Calculated properties

PBEsol+U run on InMn2AgTe4 (space group I-42m), (001) in-plane biaxial strain of -0.75% finished: largest atomic spin magnetic moment = 4.545 μB
DFT-HSE06 run on KDyTe2 (space group R-3m) (remark: doubtful: the run may have ended in a false, metastable or unconverged electronic or spin state) finished: N(E) within ~0.2 eV of E_F = 0.769 states/eV per atom, DOS spin polarization near E_F = -91.42 %
DFT (LDA) run on Li3H3I2ClBr3 (space group Cm) (remark: doubtful) finished: hole effective mass (harmonic mean over directions) = 1.944 m0
MS2 run on Ag2InAu (space group P4/mmm), at the lattice parameters of AuInSn2 (remark: doubtful) finished: average v_F = 8.562 10⁵ m/s
DFT-PBEsol run on Li2SiO3 (space group Cc) finished: heat of formation = -2.56 eV per atom [experimental value: Li2SiO3 (Cmc21): formation enthalpy -1648.1 kJ/mol (298 K)]
DFT-r2SCAN run on Au2Fr2SeS (space group Amm2) finished: highest Γ-point phonon frequency of the simulation cell = 328.9 cm^-1, mixing enthalpy with respect to Cmcm FrAuSe and Cmcm FrAuS = 1.554 meV/atom
DFT-HSE06 run on AlNiRuMg (space group F-43m) finished: calculated energy gap = 0.00 eV
DFT-r2SCAN run on AgY2F8 (space group C2/m), at the lattice parameters of La2AgF8 finished: mean nearest-neighbour distance = 2.201 Å, avg. NN distance at the Y site (8 neighbors) = 2.361 Å
DFT-PBEsol run on Ga3BAs2Sb2 (space group Pmm2) finished: min. optical phonon freq. at Γ (imag. as negative) = 48.65 cm^-1
DFT-r2SCAN run on Al4Ru2Ti3Sc3 (space group I4/mmm) finished: mean atomic volume = 16.7 A^3/atom
DFT-PBEsol run on B2 HfCo finished: calculated energy gap = 0.00 eV
rVV10 run on SnIn2Cl2Br2 (space group C2/m) finished: calculated energy gap = 1.56 eV
DFT-PBEsol run on InB4NAs4 (space group R3m), (10-10) in-plane biaxial strain of +1.2% finished: mean atomic volume = 14.3 A^3/atom
DFT-PBEsol run on AlGa2N3 (space group I-4m2), -2.25% biaxial strain in (110), no Poisson relaxation (remark: without LO-TO splitting) finished: highest optical phonon frequency at Γ = 771 cm^-1
DFT-PBEsol run on Sc3SiTe2 (space group Immm) finished: min. optical phonon freq. at Γ (imag. as negative) = 68.18 cm^-1
DFT-PBEsol run on ZnTe, [111] axis strained uniaxially by -1.6% (remark: doubtful) finished: ε_s = 11.4 [experimental value: unstrained ZnTe (F-43m): static permittivity 10.1]